First-principles data

We ran DFT-PBE on ThOs in Cmcm and found that its mean atomic volume is 23.2 Å³ per atom.
We ran DFT-r2SCAN on rhombohedral CsLuCd₃Te₅ in R3m, no. 160 and found that its mean atomic volume is 36.7 Å³ per atom.
We ran r2SCAN+rVV10 on PdICl in P-1 and found that its mean atomic volume is 28.2 Å³ per atom.
We ran DFT-r2SCAN on tetragonal TaSiO₄ in I4₁/amd, no. 141 and found that its mean atomic volume is 10.6 Å³ per atom.
We ran DFT-PBE on orthorhombic sodium peroxide (Na₂O₂) in Cmce, no. 64 and found that its mean atomic volume is 13.5 Å³ per atom. In experiments on Na2O2 (P-62m), the volume is 12.48 Å³/atom (diffraction).
When cubic Mn₂Co₆C in Pm3̄m, no. 221 is calculated with DFT-r2SCAN, the mean atomic volume is 11.0 Å³ per atom.
When orthorhombic hydrogen fluoride (HF) in Cmc2₁, no. 36 is calculated with DFT-r2SCAN, the mean atomic volume is 8.7 Å³ per atom.
We ran DFT-r2SCAN on orthorhombic LaIrGe₂Si in Imm2, no. 44 and found that its mean atomic volume is 19.4 Å³ per atom.
We ran DFT-r2SCAN on triclinic sodium pyrosilicate (Na₆Si₂O₇) in P1, no. 1 (non-spin-polarized) and found that its mean atomic volume is 12.8 Å³ per atom.
When tetragonal KIOF₄ in P4/n, no. 85 is calculated with DFT-r2SCAN, the mean atomic volume is 16.6 Å³ per atom.
When hexagonal YCuGa in P6₃/mmc, no. 194 is calculated with DFT-r2SCAN, the mean atomic volume is 19.1 Å³ per atom.
We ran DFT-r2SCAN on tetragonal YMn₂O₄ in I4₁/a, no. 88 and found that its mean atomic volume is 11.1 Å³ per atom.